First-principles data

MoWFe2Ga4Ge4 (I-42m)
functional: DFT (r2SCAN)
density of states N(E) averaged over approximately E_F ± 0.4 eV: 0.343 states/eV per atom
degree of spin polarisation around E_F: -36.37 %
largest on-site spin moment: 2.182 Bohr magnetons

LaNbO4 (I41/a), (001) surface, 11.5 Å film
functional: PBE0@PBE
calculated band gap: 6.66 eV
experimental value: bulk LaNbO4 (monoclinic fergusonite, C2/c): band gap = 4.35 eV (powder, UV-vis diffuse reflectance)

SiS2, two-dimensional (2D) nanosheet
functional: DFT-PBE
remark: doubtful
unit cell dimension b: 8.123 Å

orthorhombic ordered Hf0.4Ti0.6N (Immm)
functional: DFT-PBE
density of states N(E) averaged over approximately E_F ± 0.2 eV: 0.358 states/eV per atom

(100) orthorhombic PtAuSn8 surface (C222), 12.9 Å slab
functional: WC
remark: doubtful: it includes the strain energy of another functional's geometry
surface energy σ: 0.80 J m⁻²

Hf3Ge2 (P4/mbm)
functional: DFT-PBE
remark: doubtful: it includes the strain energy of another functional's geometry
formation energy: -0.68 eV per atom

tetragonal HfNbC2 (P4/mmm), zirconium substitutional on hafnium, 1 of 8 replaced
functional: TPSS
remark: doubtful: it includes the strain energy of another functional's geometry
substitutional energy: 0.22 eV

monoclinic ScInTa2O8 (P2)
functional: DFT (r2SCAN)
remark: doubtful
hole effective mass m_h* harmonically averaged over directions: 2.697 mₑ

orthorhombic Ta2WMoSe8 (Pmm2), neutral selenium monovacancy (next to 2 Ta and 1 W), 24-atom supercell
functional: LAK
density of states N(E) averaged over approximately E_F ± 0.4 eV: 0.304 states/eV per atom

theta-Al2O3 (C2/m), (100) surface, 22.9 Å film
functional: DFT-PBE
valence band maximum below the vacuum level: 6.76 eV

tetragonal CuO (P4_2/mmc), nitrogen substitutional on oxygen, x_N = 25%
functional: DFT (LDA)
unit-cell edge length a: 2.852 Å
lattice parameter c: 5.023 Å
⟨d_NN⟩ (dopant site, 4-fold coordination): 1.871 Å
relative change in volume per atom: -1.259 %

orthorhombic Tl3TaS2Se2 (Fmm2)
functional: HSE06@PBE
calculated band gap: 2.60 eV